First-principles data

We ran GGA-PBEsol on Ir4Sb3AsS4 (space group R3) (remark: doubtful) and found that its electron effective mass m* is 0.44 m_e. We ran HSEsol on a neutral vanadium antisite on the Ta site in VTaO5 (space group P4/nmm) (28-atom cell) and found that its calculated widest band gap in the vicinity of the Fermi level is 2.540 eV and its calculated E_LUMO − E_HOMO is 2.540 eV. When HfV6Ge6 (space group P6/mmm) is calculated with r2SCAN+SOC (remark: doubtful: it includes the strain energy of another functional's geometry), the formation energy per atom is -0.46 eV per atom. We ran MACE-MPA-0 (machine-learned potential) on I substituting for Te (next to 3 Ge and 3 Sb) in GeSb2Se2Te2 (space group Cm) (1 in 12) (remark: doubtful: it includes the strain energy of another functional's geometry) and found that its ΔE_sub is 0.11 eV. We ran MS-B86bl on the neutral Al_Ga defect in AlGa4CuO8 (space group F-43m) (28-atom cell) and found that its mean density of states in a window of roughly ±0.4 eV centred on EF is 0.479 states/eV per atom. We ran HSE on the Zr_Bi defect (6-fold site) in BiO2 (space group C2/c) (1 in 12) (remark: doubtful: the run may have ended in a false, metastable or unconverged electronic or spin state) and found that its calculated widest band gap in the vicinity of the Fermi level is 2.298 eV and its calculated E_LUMO − E_HOMO is 0.000 eV. When undoped BiO2 (C2/c) is measured, the optical gap is 2.0 eV (at an unstated temperature). When the neutral Va_N defect (next to 3 Al and 1 In) in ordered Sc0.25In0.25Al0.5N (space group P3m1) (32-atom cell, from the pure elements) is calculated with r²SCAN, the formation energy is 4.76 eV. When the (001) surface of HfCoAl2 (space group Cmcm) (16.5 Å film) is calculated with DFT-LDA, the electron work function is 4.16 eV. When a (001)-oriented surface of HfNiAs2 (space group Pnma) (13.0 Å film) is calculated with r2SCAN+rVV10, the surface energy per unit area is 1.57 J m⁻². We ran r²SCAN on the neutral Cu_i defect in PtSrH4 (space group Immm) (36-atom cell, from the pure elements) and found that its formation energy is 1.48 eV. When a sheet of Al2Si2P3Br3 (space group P31m) (2 layers) is calculated with rev-vdW-DF2, the energy of cleavage is 0.26 J m⁻². We ran r²SCAN on the neutral Va_C defect (next to 1 Si and 3 Ti) in Ti2Si3C5 (space group Imm2) (50-atom cell, from the pure elements) and found that its formation energy is 2.23 eV. When Ba substituting for La (site 1 of 2) in MgLa3In12 (space group P4/mmm) (1 in 6) is calculated with GGA-PBEsol, the ΔE_sub is 0.98 eV. When a (110)-oriented surface of NH4At (space group P-43m) (9.2 Å film) is calculated with HSE, the conduction band minimum below the vacuum level is 2.22 eV. When a sheet of Sr2TeBr2 (space group R-3m) (1 layer) is calculated with optB88-vdW, the calculated band gap is 2.90 eV. We ran HSE on a (11-20)-oriented surface of InAu2SbBi2 (space group R3m) (7.1 Å film) (remark: doubtful: it includes the strain energy of another functional's geometry) and found that its surface energy per unit area is 0.41 J m⁻². We ran r²SCAN on RhKRb2Cl6 (space group P-3m1) and found that its atomic volume is 33.0 Å³ per atom. When the neutral Va_Al defect in AlGaTi (space group I41/amd) (24-atom cell, from the pure elements) is calculated with HSE (remark: doubtful: it includes the strain energy of another functional's geometry), the formation energy is 2.13 eV. When CaZnO2 (space group P3121) is calculated with HISS, the calculated band gap is 4.86 eV. When BaSbSe2F (space group P21/c) is calculated with SevenNet-0+D3(BJ) (machine-learned potential) (remark: without LO-TO splitting), the top zone-centre optical mode is 271 cm-1. When face-centered cubic Co is calculated with HSE, the mean density of states in a window of roughly ±0.4 eV centred on EF is 0.439 states/eV per atom, the near-EF spin polarization is -64.15 % and the largest local spin magnetic moment μ_spin is 1.989 Bohr magnetons. In the lab, Co (cubic close-packed (fcc), nanocrystalline, Fm-3m) shows an ordered moment of 1.8 μB (film, 21.6 nm, for Co, 300 K, SQUID magnetometry). When MoVPt2Se8 (space group P2) is calculated with r2SCAN+rVV10 (remark: doubtful), the net magnetization is 0.08 μB per atom. When a (010)-oriented surface of CuCa2Ge2 (space group C2/m) (4.3 Å film) is calculated with HSE (remark: doubtful: it includes the strain energy of another functional's geometry), the surface energy per unit area is 1.04 J m⁻². When the neutral Ge_Au defect (4-fold site) in Ga4Au3Ba2Ge (space group P-4m2) (30-atom cell) is calculated with TASK, the mean density of states in a window of roughly ±0.4 eV centred on EF is 0.395 states/eV per atom. We ran r2SCAN-L on the neutral O_i defect in Pt12TaSc3 (space group P4/mmm) (32-atom cell) and found that its mean density of states in a window of roughly ±0.4 eV centred on EF is 0.500 states/eV per atom. When the neutral Sc_i defect in InCuSc (space group P63/mmc) (36-atom cell) is calculated with DFT-LDA, the mean density of states in a window of roughly ±0.4 eV centred on EF is 0.695 states/eV per atom. When Fe4VTa (space group F-43m) is calculated with r2SCAN+rVV10, the mean density of states in a window of roughly ±0.4 eV centred on EF is 0.760 states/eV per atom, the near-EF spin polarization is 43.71 % and the largest local spin magnetic moment μ_spin is 2.390 Bohr magnetons. We ran r²SCAN on Hf substituting for Ti (next to 4 Co, 4 Mo and 6 Ti) in Ti4MoCo3 (space group P4/mmm) (1 in 16) and found that its mean density of states in a window of roughly ±0.4 eV centred on EF is 0.954 states/eV per atom. When ordered LiGaSe0.5S1.5 (space group C2) is calculated with r²SCAN, the electron effective mass m* is 0.35 m_e. We ran GGA-PBEsol on a (100)-oriented surface of Au4Pd3Y (space group I4/mmm) (10.2 Å film) and found that its mean density of states in a window of roughly ±0.2 eV centred on EF is 0.470 states/eV per atom. We ran GGA-PBEsol on a (001)-oriented surface of LiPoO2Br (space group P21/m) (14.4 Å film) and found that its calculated direct gap Eg,dir is 1.821 eV. We ran HSE on Ag2SrTe2 (space group I4/mmm) and found that its calculated widest band gap in the vicinity of the Fermi level is 1.258 eV and its calculated E_LUMO − E_HOMO is 1.258 eV.